K2NaInF6 (I4/m, tetragonal) / revPBE0 / computed direct band gap 8.470 eV
Ba2PbGeO6 (P2_1, monoclinic) / MACE-MPA-0 (machine-learned potential) / Voigt–Reuss–Hill shear modulus 23.13 GPa / Young's modulus E in the Hill approximation 60.03 GPa / Hill-averaged Poisson ratio 0.298 / polycrystalline longitudinal elastic wave velocity vl 3.796 km s⁻¹ / aggregate shear-wave velocity VS 2.037 km s⁻¹ / θD from elastic constants 252.1 K
Ti2S2SeTe (P3m1, trigonal) / GGA-PBEsol / near-Fermi-level density of states (DOS, window half-width ≈ 0.2 eV) 0.400 states/eV per atom
RbKTe (P4/nmm, tetragonal) / GGA-PBEsol / conduction-band effective mass 0.25 m_e
Zr4CN3 (Cmmm, orthorhombic) / GGA-PBEsol / bulk modulus B0 261 GPa
ScInSe3 (P2_1/m, monoclinic) / r2SCAN meta-GGA / conduction-band effective mass 0.25 m_e
Hf2N (P-3m1, trigonal) / r2SCAN+SOC / volume 15.5 Å3/atom
KHgBiF6 (P-6, hexagonal) / HSE06 hybrid DFT / computed Eg 4.85 eV
CaCu4P2 (R-3m, rhombohedral) / r2SCAN meta-GGA (remark: without LO-TO splitting) / maximum zone-center phonon frequency (no LO-TO splitting) 290 cm^-1
NaGeAs (P6_3mc, hexagonal) / GGA-PBEsol / lowest q = 0 optical phonon frequency ν_opt (minus sign if imaginary) 40.14 cm^-1 / direction-averaged lattice contribution to the thermal conductivity at room temperature 3.325 W/m·K / κL perpendicular to c at room temperature 4.208 W/m·K / κL along the c axis at room temperature 1.557 W/m·K / κl,avg (300 K, no isotope scattering) 3.378 W/m·K
BaSrGa4O8 (F-43m, cubic) / HISS / computed Eg 4.11 eV
Cr3Si-type Ti3Pt / r2SCAN meta-GGA / formation energy -0.70 eV/atom
CdGeTeO6 (P312, trigonal) / SevenNet-l3i5 (machine-learned potential) (remark: without LO-TO splitting) / maximum zone-center phonon frequency (no LO-TO splitting) 667 cm^-1
In3AlP4 (Pmm2, orthorhombic), in the In3AlAs4 lattice / r2SCAN meta-GGA / computed direct band gap 0.948 eV [lab value: In3AlP4 (alloy, P63mc): band gap = 2.05 eV (nanostructure, 300 K, cathodoluminescence)]
TiNb2CoIr2Al6 (Cmmm) / HSE06 hybrid DFT / formation energy -0.68 eV/atom
Sc2PO (R-3m) / r2SCAN meta-GGA / near-Fermi-level density of states (DOS, window half-width ≈ 0.2 eV) 0.343 states/eV per atom / average band velocity magnitude at EF 5.634 10⁵ m/s / free-carrier plasma energy averaged over all directions 4.741 eV / Drude ħω_p (ab-plane component) 4.415 eV / ωp ∥ c 5.334 eV / ⟨ρλ⟩ (orientational average) 13.57 10⁻¹⁶ Ω m²